LDA predicts that Co3 Ni3 Pt2 (P-4m2, tetragonal) (-1.6% (001) biaxial strain) has a lattice parameter along the a axis of 3.513 Å, a c lattice constant of 7.255 Å, a ρ_calc of 13.78 g/cc, a nearest-neighbor distance averaged over all atoms of 2.484 Å, a shortest bond length from Co to its first coordination sphere of 2.484 Å and a maximum distance from Co to its first-shell neighbors of 2.532 Å. In the lab, Cs2 Li1 O4 V1 (Cmc21) shows a = 6.105, b = 12.226, c = 8.155 Å (on the paper's own axes). PBEsol gives Cs2 Li1 O4 V1 (Cmc21, orthorhombic) (+2% (001) biaxial strain) a lattice parameter along the a axis of 6.119 Å, a b-axis length of 12.37 Å, a c lattice constant of 8.053 Å, a ρ_calc of 4.226 g/cc, a nearest-neighbor distance averaged over all atoms of 2.075 Å and a shortest bond length from Li to its first coordination sphere of 1.924 Å. When HgCr2S4 (Fd-3m) is measured, a = 10.206 Å (spinel) and the density is 5.32 g/cm³ (spinel). PBEsol predicts that HgCr2S4 (Fd-3m) has a lattice parameter along the a axis of 10.17 Å, a ρ_calc of 5.473 g/cc, a nearest-neighbor distance averaged over all atoms of 2.400 Å, a shortest bond length from Cr to its first coordination sphere of 2.383 Å and a maximum distance from Cr to its first-shell neighbors of 2.383 Å. PBE predicts that PbSi6C4Ge3 (R3m) has a lattice parameter along the a axis of 3.208 Å, a c lattice constant of 71.43 Å, a ρ_calc of 5.022 g/cc and a nearest-neighbor distance averaged over all atoms of 2.100 Å. PBE predicts that Al1 Cu1 S1 Se1 (R3m, rhombohedral) (-2.25% (11-20) biaxial strain) has a lattice parameter along the a axis of 3.831 Å, a c lattice constant of 18.84 Å, a ρ_calc of 4.121 g/cc, a nearest-neighbor distance averaged over all atoms of 2.272 Å, a shortest bond length from Se to its first coordination sphere of 2.467 Å and a maximum distance from Se to its first-shell neighbors of 2.493 Å. PBE+D3(BJ) predicts that ordered InSe0.5S0.5 (P-6m2, hexagonal) has a lattice parameter along the a axis of 3.956 Å, a c lattice constant of 16.48 Å, a ρ_calc of 5.067 g/cc and a nearest-neighbor distance averaged over all atoms of 2.597 Å. As measured, MnFeCoSn (F-43m) has a = 5.999 Å (powder XRD). PBEsol gives MnFeCoSn (F-43m) a lattice parameter along the a axis of 5.881 Å, a ρ_calc of 9.419 g/cc, a nearest-neighbor distance averaged over all atoms of 2.547 Å, a shortest bond length from Mn to its first coordination sphere of 2.547 Å and a maximum distance from Mn to its first-shell neighbors of 2.547 Å. In the lab, Sb2Se3 (Pnma) shows a = 11.77, b = 3.962, c = 11.62 Å (diffraction, on the paper's own axes). In the lab, unstrained Sb2Se3 (antimonselite, Pnma) shows a density of 5.88 g/cm³. PBE+D3(BJ) gives antimony selenide (Pnma, orthorhombic) (+3% uniaxial deformation along [010]) a lattice parameter along the a axis of 11.57 Å, a b-axis length of 4.107 Å, a c lattice constant of 11.20 Å, a ρ_calc of 5.997 g/cc, a nearest-neighbor distance averaged over all atoms of 2.697 Å and a shortest bond length from Sb to its first coordination sphere of 2.638 Å.